Simulation summary

- NbZrW intermetallic (#74): vdW-DF2 formation energy 0.3 eV per atom
- Lu$_4$CS$_2$ (#65): DFT-r2SCAN density of states within about 0.2 eV of the Fermi level 0.365 states/eV per atom
- BaAuGa3 (I4mm): r2SCAN+SOC formation energy -0.6 eV per atom
- boron nitride (#187), +1.5% axial strain in the [0001] direction: DFT (LDA) (remark: without LO-TO splitting) highest zone-center phonon frequency 1382 cm⁻¹ [experiment: unstrained BN (hexagonal, AA' stacking, P63/mmc): highest zone-centre phonon = 1366 cm⁻¹ (Raman spectroscopy)]
- ZnIn$_2$GeO$_6$ (#164): r2SCAN+D3(BJ)-ATM volume 12 Å³ per atom
- indium aluminum molybdenum oxide InAlMo$_2$O$_8$ (#164), +0.5% (0001) biaxial strain: DFT-HSE06 calculated band gap 4.1 eV
- KGeO$_6$I (#149), +1.2% axial strain in the [1$\bar{1}$00] direction: OFR2 energy relative to the unstrained cell 0.750 meV/atom, uniaxial stress, positive in tension 1.633 GPa
- CaAg2Se2 (P-3m1): vdW-DF-C09 (remark: without LO-TO splitting) highest zone-center phonon frequency 201 cm⁻¹
- lead zinc telluride Pb$_3$Zn$_2$Te$_5$ (#119): DFT (LDA) (remark: doubtful: it includes the strain energy of another functional's geometry) formation energy -0.1 eV per atom
- cesium rubidium gold fluoride CsRbAu$_2$F$_8$ (#44): BEEF-vdW hole mass (harmonic mean over directions) 3.852 m_e
- KNa2As (Immm): DFT-r2SCAN (remark: doubtful) static dielectric constant 15
- In3As2N (Cmc21): DFT-r2SCAN density 6.049 g/cm³, mean distance to the nearest neighbour 2.336 Å, lattice constant a 12.20 Å, lattice constant b 6.957 Å, lattice constant c 6.578 Å, mean distance from N to its 4 nearest neighbours 2.190 Å